PBEsol+U gives BeZn2SeTe2 [P3m1] a volume per atom of 24.2 Å3/atom. EV93 gives MnRuSi4 [P4/mmm] (at the lattice parameters of MnFeSi4) a theoretical band gap Eg of 0.00 eV. DFT-PBEsol predicts that Mg5BeSSe5 [R3] has a theoretical band gap Eg of 2.75 eV. HSE06+D3 predicts that gamma-GaSe (uniaxial strain ε = +1.5% along [11-20]) has a theoretical Eg^dir of 1.750 eV and a mh* (harmonic average over directions) of 0.344 mₑ. In the lab, GaSe (phase not stated) shows a hole mass of 0.5 m_e (density-of-states, approximate value, p-type, Hall constant). In the lab, unstrained GaSe (R3m) shows a band gap of 2.0 eV. DFT-HSE06 gives SrCu2SiS4 [P-42c] a theoretical band gap Eg of 1.96 eV. In the lab, SrCu2SiS4 (trigonal) shows a band gap of 3.04 eV. MACE-MPA-0 (machine-learned potential) predicts that BaCaRu2O6 [Pmn21] has a volume per atom of 12.7 Å3/atom. WC predicts that Pt7Pd [Fm-3m] (pressure: 3 GPa) has a theoretical band gap Eg of 0.00 eV. DFT (LDA) gives CuInNiSn2 [P3m1] a density of states within about 0.2 eV of the Fermi energy of 0.412 states/eV per atom. PET-OMat-S (machine-learned potential) predicts that Ti4NiAg [P4/mmm] has a G_Hill of 55.07 GPa, a Young's modulus (Voigt–Reuss–Hill average) of 143.3 GPa, a C11 of 192.9 GPa, a C12 of 65.58 GPa, a C13 of 100.9 GPa and a C33 of 160.9 GPa. SCAN predicts that PbMgS2 [I-42d] has a theoretical Eg^dir of 2.042 eV. PBEsol+SOC gives VPtSe4 [C2/m] a net magnetization of 0.20 μB/atom. DFT-r2SCAN predicts that Ag4Co3IrTe8 [R-3m] has a density of states within about 0.4 eV of the Fermi energy of 0.277 states/eV per atom. DFT-PBEsol gives Fe4GaAl5 [P4/mmm] (spins alternating (110) planes) a ρ_calc of 5.806 g/cm³ and a mean NN distance of 2.470 Å. DFT-r2SCAN gives NbMoAl6 [P4/mmm] (uniaxial strain ε = -3% along [001]) a volume per atom of 15.1 Å3/atom. rMS-RPBEl gives Hf6SnBi2 [P-62m] (ordering with P-62m symmetry, 42% of pairs unlike) (remark: doubtful: it includes the strain energy of another functional's geometry) an E_form of -0.18 eV per atom. DFT-PBEsol predicts that Y4GeAsSe2 [P2/m] has a theoretical band gap Eg of 0.00 eV. DFT-HSE06 predicts that Cs2Zn2SbP [P-6m2] (ordering with P-6m2 symmetry, 50% of pairs unlike) (remark: doubtful: it includes the strain energy of another functional's geometry) has a relative energy vs. the P-6m2 ordering with 0% heteroatomic pairs of -28.80 meV/atom. HSE06+D3 gives C6H16B2Cl4N2 [P-1] (+4.5% biaxial strain in the (001) plane) a theoretical Eg^dir of 7.409 eV. DFT-HSE06 gives MoAg [Pmma] a density of states within about 0.2 eV of the Fermi energy of 0.578 states/eV per atom and an average Fermi velocity of 5.576 10⁵ m/s. r2SCAN+D3(BJ) gives Hf3S2Se2Te2 [P3m1] a lattice parameter a of 3.766 Å, a cell parameter along the c axis of 18.96 Å, a ρ_calc of 7.221 g/cm³ and a mean NN distance of 2.653 Å. N12 gives SrPtTeO6 [P312] a C13 of 60.82 GPa, a C33 of 112.4 GPa, a C44 of 44.53 GPa, a polycrystalline Poisson's ratio ν (Hill average) of 0.297, an aggregate compressional wave velocity VP of 5.074 km s⁻¹ and a polycrystalline transverse sound velocity of 2.728 km s⁻¹. HISS predicts that Rb3MnCl5 [I4/mcm] (on the lattice of Cs3MnCl5) has a net magnetization of 0.56 μB/atom. SevenNet-0 (machine-learned potential) gives MnAl5 [P-62m] a lowest optical phonon frequency at Γ (imaginary shown as negative) of 118.2 cm^-1. r2SCAN+D4 predicts that AgBC4P4 [P-43m] has an E_form of 0.99 eV per atom.